Computed values

Compound, Space group, System, Method, Remark, Result, observed
Ag2KPSe4, I-42m, "(100) facet, 13.7 Å thick layer", r2SCAN+rVV10, -, electron affinity 3.62 eV, -
Ni5Pd7, C2/m, "(100) facet, 16.3 Å thick layer", r2SCAN, -, surface energy 1.74 J/m², -
Zr2CoGa3, P63/mmc, "(10-10) surface, 9.0 Å film", r2SCAN, -, surface energy 1.59 J/m², -
SnHgAg2S2Se2, C2, "Au on the Ag site, 25% Au doping", HSEsol+SOC, -, theoretical widest gap near the Fermi level 1.113 eV; theoretical gap between filled and empty levels 1.113 eV, -
ThOI2, R3m, "2D sheet, 4-layer-thick film", LDA, doubtful, ionization energy 5.90 eV, -
HfZrPtTe6, P3m1, "neutral Te vacancy (site 5 of 6), 36-atom cell, from the pure elements", r2SCAN+D3(BJ), -, formation energy 1.89 eV, -
Cu2BaSi, R-3m, "neutral vacancy on the Si sublattice, 32-atom simulation cell", vdW-DF-cx, -, density of states within about 0.4 eV of the Fermi level 0.477 states/eV per atom, -
Pb7S4Se3, Cm, "Au on the Pb site (site 7 of 7), 1/21 substitution", HSE06, doubtful: it includes the strain energy of another functional's geometry, substitution energy 2.19 eV, -
Cu2MgSiS4, Pmn21, "Te on the S site (site 2 of 3), 1/16 substitution", HISS, -, theoretical widest gap near the Fermi level 3.240 eV; theoretical gap between filled and empty levels 3.240 eV, "undoped Cu2MgSiS4 (Pmn21): optical gap = 3.2 eV (at an unstated temperature, by diffuse reflectance)"
Zn8V, I4/mmm, -, vdW-DF2, -, theoretical band gap 0.00 eV, -
ordered In0.5Al0.5As0.5Sb0.5, Pm, -, HSE06, -, theoretical widest gap near the Fermi level 0.946 eV; theoretical gap between filled and empty levels 0.946 eV, -
Co4Fe3, I4/mmm, "(001) facet, 9.8 Å thick layer", PBEsol+DMFT, -, largest lasting moment of a d shell in the paramagnet 2.275 μB; largest instantaneous moment of a d shell 2.592 μB, -